Task: estimate the r2SCANh result for CoVO4 (Cmcm).
Answer: calculated maximum bandgap in the neighbourhood of the Fermi energy 2.417 eV and calculated electronic gap between occupied and empty levels 2.417 eV

Q: What does HISS give for a neutral Se-on-Na antisite in NaAlSe2 (C2/m) (48-atom cell)?
A: The calculated maximum bandgap in the neighbourhood of the Fermi energy is 1.689 eV, the calculated electronic gap between occupied and empty levels is 1.583 eV, the total magnetic moment per cell is 1 Bohr magnetons and the largest on-site spin moment is 0.449 Bohr magnetons.

Task: estimate the AM05 result for neutral Si on the C site (next to 1 C) in silicon carbide (SiC) (Amm2) (48-atom cell).
Answer: calculated maximum bandgap in the neighbourhood of the Fermi energy 0.280 eV and calculated electronic gap between occupied and empty levels 0.280 eV
In the lab, undoped SiC (4H, P63mc) shows a band gap of 3.26 eV (indirect).

Q: What does r2SCAN+rVV10 give for a P dopant on an O site (next to 4 La) in La2SnO5 (Pbam) (1 in 20)?
A: The calculated maximum bandgap in the neighbourhood of the Fermi energy is 0.959 eV and the calculated electronic gap between occupied and empty levels is 0.959 eV.

Task: estimate the HSE06 result for neutral Al on the Ga site (site 4 of 5) in Ga5Al2P4Sb3 (Cm) (42-atom cell).
Answer: calculated maximum bandgap in the neighbourhood of the Fermi energy 0.274 eV and calculated electronic gap between occupied and empty levels 0.274 eV

Task: estimate the HSE06 result for Mg3Ga2Si3N8 (P-4).
Answer: calculated maximum bandgap in the neighbourhood of the Fermi energy 4.211 eV and calculated electronic gap between occupied and empty levels 4.211 eV

Task: estimate the r2SCANh result for a neutral vacancy on the Se sublattice (next to 4 Ca) in BaCa2ZnSe4 (Cmcm) (32-atom cell) (remark: doubtful: the moment doesn't fit the electron count, so bands are partly filled on this k-mesh).
Answer: calculated maximum bandgap in the neighbourhood of the Fermi energy 1.599 eV, calculated electronic gap between occupied and empty levels 0.000 eV, total magnetic moment per cell 0.750 Bohr magnetons and largest on-site spin moment 0.028 Bohr magnetons

Q: What does HISS give for neutral S on the Se site (next to 2 Hf and 1 Zr) in a sheet of Hf2ZrS2Se4 (27-atom cell)?
A: The calculated maximum bandgap in the neighbourhood of the Fermi energy is 1.905 eV and the calculated electronic gap between occupied and empty levels is 1.905 eV.

Q: What does HSE06 give for a Re dopant on a Cu site in stannite-type Cu2CdGeTe4 (1 in 8)?
A: The calculated maximum bandgap in the neighbourhood of the Fermi energy is 0.296 eV and the calculated electronic gap between occupied and empty levels is 0.000 eV.

Task: estimate the r2SCAN+D3(BJ)-ATM result for Te substituting for Se (site 3 of 3) in Mg3Zn5S5Se3 (P3m1) (1 in 12).
Answer: calculated maximum bandgap in the neighbourhood of the Fermi energy 1.890 eV and calculated electronic gap between occupied and empty levels 1.890 eV

Q: What does SCAN+rVV10 give for an Au dopant on a Cd site (next to 1 S and 3 Te) in ordered Cd0.375Zn0.625S0.25Te0.75 (Cm) (1 in 6)?
A: The calculated maximum bandgap in the neighbourhood of the Fermi energy is 0.297 eV and the calculated electronic gap between occupied and empty levels is 0.000 eV.

Task: estimate the HSE06 result for silver indium selenide (AgInSe2) (R-3m).
Answer: calculated maximum bandgap in the neighbourhood of the Fermi energy 0.278 eV and calculated electronic gap between occupied and empty levels 0.278 eV
As measured, AgInSe2 (chalcopyrite, I-42d) has a band gap of 1.24 eV.

Task: estimate the PBEsol result for a P dopant on an Ag site in chalcopyrite silver aluminum telluride (1 in 8).
Answer: calculated maximum bandgap in the neighbourhood of the Fermi energy 0.712 eV and calculated electronic gap between occupied and empty levels 0.712 eV
Measurements on undoped AgAlTe2 (chalcopyrite, I-42d) find a band gap of 2.35 eV.

Q: What does HSE06+D3(BJ) give for a Pb dopant on an As site in arsenic trioxide (As2O3) (C2) (1 in 12)?
A: The calculated maximum bandgap in the neighbourhood of the Fermi energy is 3.967 eV and the calculated electronic gap between occupied and empty levels is 0.000 eV.
When undoped As2O3 (phase not stated) is measured, the band gap is 4.0 eV (approximate value).

Q: What does HSE06 give for lithium hexafluoroplumbate (Li2PbF6) (R3)?
A: The calculated maximum bandgap in the neighbourhood of the Fermi energy is 5.700 eV and the calculated electronic gap between occupied and empty levels is 5.700 eV.

Q: What does HSE06 give for a Se dopant on a Sb site (site 2 of 8) in ordered In0.75Al0.25Sb (R3m) (4.17% Se)?
A: The calculated maximum bandgap in the neighbourhood of the Fermi energy is 0.260 eV and the calculated electronic gap between occupied and empty levels is 0.000 eV.

Task: estimate the HSE06 result for a Hg dopant on an Ag site in AgCu2PS4 (Pmn2_1) (1 in 4) (remark: doubtful).
Answer: calculated maximum bandgap in the neighbourhood of the Fermi energy 1.054 eV

Task: estimate the vdW-DF result for Mg2CdZn4O7 (Cm).
Answer: calculated maximum bandgap in the neighbourhood of the Fermi energy 1.421 eV and calculated electronic gap between occupied and empty levels 1.421 eV

Q: What does DD-RSH-CAM give for a neutral Li interstitial in GeS2O8 (C2/m) (33-atom cell) (remark: doubtful)?
A: The calculated maximum bandgap in the neighbourhood of the Fermi energy is 3.708 eV.

Q: What does DD-RSH-CAM give for a S dopant on a Te site (site 3 of 3) in Ba2MnTe3 (Pnma) (1 in 24) (remark: not the ground state)?
A: The calculated maximum bandgap in the neighbourhood of the Fermi energy is 2.110 eV, the calculated electronic gap between occupied and empty levels is 2.110 eV, the total magnetic moment per cell is 40 Bohr magnetons and the largest on-site spin moment is 4.713 Bohr magnetons.

Task: estimate the HSE06 result for an As dopant on a N site in HfNH (F-43m) (5% As).
Answer: calculated maximum bandgap in the neighbourhood of the Fermi energy 2.362 eV and calculated electronic gap between occupied and empty levels 2.362 eV

Task: estimate the DD-r2SCANH result for ordered YSc2.5In0.5N4 (R3m).
Answer: calculated maximum bandgap in the neighbourhood of the Fermi energy 1.239 eV and calculated electronic gap between occupied and empty levels 1.239 eV

Task: estimate the HSE06 result for a Cu dopant on a Sn site in rutile tin dioxide (P4_2/mnm) (1 in 8) (remark: doubtful: the run may have ended in a false, metastable or unconverged electronic or spin state).
Answer: calculated maximum bandgap in the neighbourhood of the Fermi energy 1.689 eV, calculated electronic gap between occupied and empty levels 0.000 eV, total magnetic moment per cell 0.000 Bohr magnetons and largest on-site spin moment 0.003 Bohr magnetons
In experiments on undoped SnO2 (P42/mnm), the band gap is 3.6 eV (300 K, optical).

Task: estimate the HSE06 result for a Ni dopant on an As site in cadmium diarsenide (CdAs2) (I4_122) (1 in 16).
Answer: calculated maximum bandgap in the neighbourhood of the Fermi energy 0.452 eV and calculated electronic gap between occupied and empty levels 0.000 eV
In the lab, undoped CdAs2 (I4122) shows a band gap of 1.0 eV (298 K).

Task: estimate the DSH+SOC result for Cs2CdSnCl6 (Fm-3m).
Answer: calculated maximum bandgap in the neighbourhood of the Fermi energy 3.726 eV and calculated electronic gap between occupied and empty levels 3.726 eV

Task: estimate the HISS result for an As dopant on a P site (site 3 of 3) in Ga4Al3P7 (R3) (1 in 21).
Answer: calculated maximum bandgap in the neighbourhood of the Fermi energy 2.544 eV and calculated electronic gap between occupied and empty levels 2.544 eV

Task: estimate the optB88-vdW result for a Si dopant on a N site (site 7 of 8) in ordered Ga0.5Al0.5N (P3m1) (4.17% Si) (remark: doubtful: the moment doesn't fit the electron count, so bands are partly filled on this k-mesh).
Answer: calculated maximum bandgap in the neighbourhood of the Fermi energy 0.987 eV and calculated electronic gap between occupied and empty levels 0.000 eV

Task: estimate the GW (G0W0@r2SCAN) result for a C dopant on a Ge site (site 3 of 3) in ordered Sn0.125Ge0.75Si0.125 (I-4) (1 in 24) (remark: doubtful).
Answer: calculated maximum bandgap in the neighbourhood of the Fermi energy 0.554 eV and calculated electronic gap between occupied and empty levels 0.554 eV

Q: What does HISS give for a Pb dopant on an In site in a sheet of ordered In0.5Ga0.5Se0.5Te0.5 (1 in 9)?
A: The calculated maximum bandgap in the neighbourhood of the Fermi energy is 0.771 eV and the largest on-site spin moment is 0.194 Bohr magnetons.

Q: What does HSE06 give for a Zn dopant on a Bi site in rhombohedral double perovskite Ba2BiTaO6 (1 in 4)?
A: The calculated maximum bandgap in the neighbourhood of the Fermi energy is 3.359 eV and the calculated electronic gap between occupied and empty levels is 0.000 eV.
Experiment gives Ba2BiTaO6 (R-3) a band gap of 3.2 eV (film, 40 nm, optical absorption).

Task: estimate the HSE06 result for a neutral Sn vacancy in Sr2SnO4 (Pbam) (28-atom cell).
Answer: calculated maximum bandgap in the neighbourhood of the Fermi energy 1.597 eV, calculated electronic gap between occupied and empty levels 1.466 eV, total magnetic moment per cell 4 Bohr magnetons and largest on-site spin moment 0.895 Bohr magnetons
In experiments on undoped Sr2SnO4 (Cmce), the optical gap is 4.6 eV (roughly, at an unstated temperature, by optical absorption).

Q: What does HSE06 give for a Mn dopant on a Mo site in scheelite-type barium molybdate (I4_1/a) (1 in 4) (remark: doubtful)?
A: The calculated maximum bandgap in the neighbourhood of the Fermi energy is 2.133 eV.
Measurements on undoped BaMoO4 (I41/a) find a band gap of 4.43 eV (Urbach fit of absorption edge).